First-principles data

Measurements on Ta2C (P-3m1) find a volume of 13.77 Å³/atom (293 K, diffraction).
Q: What does HSE06 give for anti-CdI2-type Ta<sub>2</sub>C?
A: The volume is 13.7 Å³ per atom.

Q: What does PET-OMat-S (machine-learned potential) give for Sc2NiPtCu2Sn2 in P-4m2?
A: The volume is 16.6 Å³ per atom.

Task: estimate the HSE06 result for hexagonal Y<sub>3</sub>RhPd<sub>2</sub>Ga<sub>3</sub> in P-62m, No. 189.
Answer: volume 19.5 Å³ per atom

Task: estimate the LDA result for MgYCu in P-62m.
Answer: volume 20.0 Å³ per atom

Task: estimate the r2SCAN result for tetragonal CoIrPd<sub>6</sub>Zn<sub>8</sub> in I4/mmm, No. 139.
Answer: volume 13.6 Å³ per atom

As measured, BaTiO3 (R3m) has a volume of 12.85 Å³/atom (diffraction).
Task: estimate the HSE06 result for monoclinic BaTiO<sub>3</sub> in C2/m, No. 12.
Answer: volume 16.5 Å³ per atom

Task: estimate the EAM (force field) result for trigonal PtAg<sub>2</sub> in P-3m1, No. 164.
Answer: volume 15.8 Å³ per atom

Q: What does EAM (force field) give for monoclinic ZrAg<sub>5</sub> in C2/m, No. 12?
A: The volume is 18.0 Å³ per atom.